Calculated properties

thallium mercury fluoride TlHgF3 (Pm-3m) / DD-PBE0 / calculated smallest direct gap 6.185 eV / median energy of optical transitions 9.965 eV
ordered In0.8Al0.2P0.8As0.2 (R3m), -2% biaxial strain in the (11-20) plane / HSE06 hybrid DFT / calculated smallest direct gap 1.436 eV / energy difference ΔE with respect to the unstrained lattice 9.073 meV/atom / mean biaxial stress (tension positive) -2.918 GPa
Li3SbO4 (I4/mmm) / GW (G₀W₀@r²SCAN) / calculated smallest direct gap 4.572 eV
In5AlP6 (Pm), +1.5% biaxial strain in the (010) plane / HSE06 hybrid DFT / calculated smallest direct gap 1.503 eV / directionally averaged hole effective mass (harmonic mean) 0.218 mₑ / energy difference ΔE with respect to the unstrained lattice 4.826 meV/atom / mean biaxial stress (tension positive) 2.088 GPa
KScS2 (C2), on the lattice of KAlS2 / HSE06 hybrid DFT / calculated smallest direct gap 3.244 eV
W3S2Se2Te2 (P3m1), at 0.5 GPa / r²SCAN+rVV10 / calculated smallest direct gap 1.651 eV
Ge2S3H2 (R-3), +1.5% biaxial strain in the (0001) plane, other dimensions held / evGW@r²SCAN / calculated smallest direct gap 5.473 eV
beta-WO3 (Pbcn), -3% biaxial strain in the (001) plane, other dimensions held / r²SCAN+rVV10+SOC / calculated smallest direct gap 2.066 eV; vs measured: unstrained WO3 (P21/c): smallest direct gap 3.5 eV (direct optical gap, photoelectrochemical)
Ba9Ge4O (I4/m) / HSE06 hybrid DFT / calculated smallest direct gap 0.543 eV
ScTlTe2O8 (P-3m1) / r2SCAN meta-GGA / calculated smallest direct gap 3.070 eV
Zr3PtS6Se2 (P3m1), -3% biaxial strain in the (0001) plane / r²SCAN+D3(BJ) / calculated smallest direct gap 1.323 eV
strontium nitride SrN6 (P2_1/m) / SOGGA11-X / calculated smallest direct gap 6.995 eV
C3H12AlN (R3m), at 2 GPa / MGGAC / calculated smallest direct gap 6.467 eV
In2Si2O7 (P2_1/c), on the lattice of Y2Si2O7 / mBJ / calculated smallest direct gap 4.241 eV
ordered Mg0.25Zn0.75Se0.25Te0.75 (Amm2) / DFT-LDA / calculated smallest direct gap 0.490 eV
ordered Al0.75Ga0.25O (C2), +1% biaxial strain in the (001) plane / HSE12 / calculated smallest direct gap 4.028 eV / median energy of optical transitions 8.619 eV
Sn3O4 (P21/c), +1.5% uniaxial strain along [001], other dimensions held / B3LYP / calculated smallest direct gap 3.322 eV
sodium copper sulfide NaCuS (P6_3/mmc) / r²SCAN+D4 / calculated smallest direct gap 0.799 eV
InGaAl8As4P6 (Pm), +1.5% biaxial strain in the (001) plane / r²SCAN50 / calculated smallest direct gap 4.250 eV
BiTe2Cl4 (P-1) / MN12-SX / calculated smallest direct gap 1.812 eV
Mg2CdAs2O8 (P-1), on the lattice of Mg2CuAs2O8 / MN12-SX / calculated smallest direct gap 4.656 eV
Cs2GeCl3Br (I4mm) / DFT-LDA / calculated smallest direct gap 1.553 eV
Ge2Sb2Se5 (Cm), +1% uniaxial strain along [100] / evGW0@r²SCAN / calculated smallest direct gap 0.182 eV
Ga3BAs4 (Cm) / r²SCANh / calculated smallest direct gap 1.158 eV
vacancy-ordered double perovskite Cs2PtCl6, +1.6% uniaxial strain along [110] / WC / calculated smallest direct gap 1.821 eV; vs measured: unstrained Cs2PtCl6 (Fm-3m): optical gap 2.16 eV (powder)
barium zirconium oxide BaZrO3 (I4/mcm), +2.25% shear strain between [100] and [001] / HSE06 hybrid DFT / calculated smallest direct gap 4.775 eV / median energy of optical transitions 9.889 eV; vs measured: unstrained BaZrO3 (cubic perovskite, Pm-3m): smallest direct gap 5.3 eV (Gamma-Gamma)
gold tantalum bromide AuTaBr6 (R-3), at 4 GPa / RS-DDH / calculated smallest direct gap 1.450 eV
NaAs3O4I2 (Amm2), at 4 GPa / HSE06 hybrid DFT / calculated smallest direct gap 1.983 eV / directionally averaged hole effective mass (harmonic mean) 0.487 mₑ
BaCaNH (P6_3mc) / vdW-DF-cx / calculated smallest direct gap 1.913 eV
Ge2Te5 (C2/m), +5.4% shear strain between [100] and [010] / HSE06 hybrid DFT / calculated smallest direct gap 0.758 eV / energy difference ΔE with respect to the unstrained lattice 3.549 meV/atom / shear stress σ_s 0.697 GPa
S (P21/c), at 2 GPa / r²SCAN+D3(BJ) / calculated smallest direct gap 2.441 eV
PNO2F6 (C2/m), at 0.5 GPa / DD-PBE0 / calculated smallest direct gap 9.872 eV